First-principles data

[HSE06@PBE] cubic perovskite CsCdF3 [Pm-3m], +2% biaxial strain in the (001) plane: theoretical smallest direct gap = 6.422 eV
[PBE+D3(BJ)] CsRbSr2I6 [P4/mmm], under 2 GPa pressure: theoretical smallest direct gap = 3.875 eV
[mBJ] ScNbO4 [Cmmm], on the lattice of YNbO4: theoretical smallest direct gap = 2.985 eV [measured: unstrained ScNbO4 (monoclinic wolframite-type, P2/c): band gap 4.8 eV (powder, UV-vis diffuse reflectance)]
[HSE06@PBE] Sb2Sn2O7 [Fd-3m]: theoretical smallest direct gap = 3.379 eV
[PBE0] C [Fd-3m]: theoretical smallest direct gap = 7.727 eV [measured: smallest direct gap 7.2 eV (diamond, 298 K)]
[HSE06@PBE] 8H-ZnS, initially P63mc, polymorph 1: theoretical smallest direct gap = 3.175 eV [measured: band gap 3.83 eV (8H)]
[GW (G₀W₀@PBEsol)] cristobalite-like BPO4, uniaxial [100] strain of +1%: theoretical smallest direct gap = 10.77 eV
[LDA] CaCl2-type CaBr2 [Pnnm]: theoretical smallest direct gap = 4.356 eV
[GW (G₀W₀@PBE)] Y2ScAlO6 [P-6m2], under 3 GPa pressure: theoretical smallest direct gap = 5.498 eV
[HSE06@PBE] Al6P5As [P-4m2]: theoretical smallest direct gap = 2.202 eV
[HSE06@PBE] Li2TaNbO6 [R-3], +3% shear strain between [11-20] and [1-100]: theoretical smallest direct gap = 4.792 eV
[PBE] GeO2 [I41/amd]: theoretical smallest direct gap = 2.668 eV [measured: GeO2 (rutile, P42/mnm): band gap 4.6 eV (single crystal, spectroscopic ellipsometry)]
[r²SCAN] InN, under 4.5 GPa pressure: theoretical smallest direct gap = 0.168 eV [measured: InN (P63mc) at ambient pressure: band gap 0.7 eV (approximate)]
[WC] InGaN2 [P3m1], at 9 GPa: theoretical smallest direct gap = 0.403 eV [measured: In0.5Ga0.5N (alloy, wurtzite, P63mc): band gap 1.75 eV (film, 295 K, optical absorption)]
[GW (G₀W₀@PBE)] CaCl2 [Fm-3m], on the lattice of SrCl2: theoretical smallest direct gap = 7.385 eV [measured: unstrained CaCl2 (Pnnm): band gap 10.5 eV (single crystal, XPS and quantum yield)]
[r²SCAN] Ba3ZrSn2O9 [P-3m1]: theoretical smallest direct gap = 3.763 eV
[PBEsol] SrAl2TiO6 [P4/mmm]: theoretical smallest direct gap = 0.879 eV
[HSE06] Ba2ZrTiO6 [P4/mmm], +2% [001] uniaxial strain, lateral dimensions fixed: theoretical smallest direct gap = 3.697 eV
[HSE06@PBE] Cd3Zn5S8 [P3m1]: theoretical smallest direct gap = 2.315 eV
[PBEsol] GaSc3O6 [R3], biaxial ε_∥ = -1%, (0001) plane: theoretical smallest direct gap = 4.479 eV
[HSE06@PBE] HfZr3O8 [P-4m2], biaxial ε_∥ = +0.75%, (001) plane: theoretical smallest direct gap = 6.079 eV
[HSE06@PBE] wurtzite CdSe [P63mc], +1.5% uniaxial strain along [11-20]: theoretical smallest direct gap = 1.498 eV [measured: unstrained CdSe (P63mc): band gap 1.7 eV (bulk)]
[revPBE] Sn3GeSi2N8 [Pm], biaxial ε_∥ = -2.25%, (001) plane: theoretical smallest direct gap = 1.148 eV
[LDA] W3MoS8 [P-6m2], biaxial ε_∥ = -3%, (0001) plane: theoretical smallest direct gap = 1.967 eV [measured: Mo0.25W0.75S2 (alloy, P63/mmc): optical gap 1.9 eV (1 layer, reflectance contrast at room temperature)]
[HSE06] PbSnC2 [P3m1]: theoretical smallest direct gap = 0.461 eV
[PBEsol] Mg2Ti3O8 [P63mc], uniaxial [0001] strain of +0.75%: theoretical smallest direct gap = 2.848 eV
[LDA] Ga6P5As [P3m1]: theoretical smallest direct gap = 0.956 eV
[PBE0@PBE] Ga3P2As [P-4m2], uniaxial [100] strain of +1.5%: theoretical smallest direct gap = 2.594 eV
[PBE] MgGeN2 [R3m], biaxial ε_∥ = -2%, (0001) plane: theoretical smallest direct gap = 0.302 eV [measured: MgGeN2 (Pna21): band gap 4.28 eV (film, optical transmittance)]
[LDA] CuAlS2 [I-42d], lattice parameters set to CuAlSe2 values: theoretical smallest direct gap = 0.868 eV [measured: unstrained CuAlS2 (chalcopyrite, I-42d): band gap 3.49 eV (direct)]
[GW (G₀W₀@PBE)] cristobalite-type AlPO4 [I-4]: theoretical smallest direct gap = 8.859 eV
[HSE06@PBE] CdMgBr2I2 [Pmm2], applied [010]–[001] shear of +1.2%: theoretical smallest direct gap = 3.352 eV